Computed values

| formula | space group | method | cell volume per atom [Å^3/atom] | observed |
|---|---|---|---|---|
| K2CdSiTe2Se2 | Fmm2 | r2SCANh | 30.8 | - |
| Sr3LaO4 | Pm-3m | DFT (r2SCAN) | 17.0 | - |
| Sb2O3 | #137 | DFT (r2SCAN) | 16.7 | Sb2O3 (Fd-3m): volume = 17.10 Å³/atom (diffraction) |
| TiAl7 | #129 | DFT (r2SCAN) | 15.8 | - |
| MgSi12C12 | #187 | DFT (r2SCAN) | 10.6 | - |
| Ta4C3SCl | #160 | DFT (r2SCAN) | 14.0 | - |
| ZnMnMo3O8 | #186 | r2SCAN+U | 11.3 | - |
| BaPt2Au | #166 | DFT (r2SCAN) | 25.4 | - |
| InAl7N8 | #8 | hybrid DFT (HSE06) | 10.9 | - |
| SrB3C3 | Pm-3n | DFT (r2SCAN) | 8.3 | - |
| ZnPt2Te2 | #166 | r2SCAN+D4 | 20.5 | - |
| MgSb2Te2Se2 | R-3m | r2SCAN+rVV10 | 28.2 | - |
| Rh2SiAs2Te | #4 | HSEsol | 17.6 | - |
| YZn10Al2 | Fmmm | DFT (r2SCAN) | 15.5 | - |
| RhAsSe | #198 | DFT (r2SCAN) | 17.7 | - |
| La3Mg2P2Se2 | #166 | r2SCAN+rVV10 | 24.8 | - |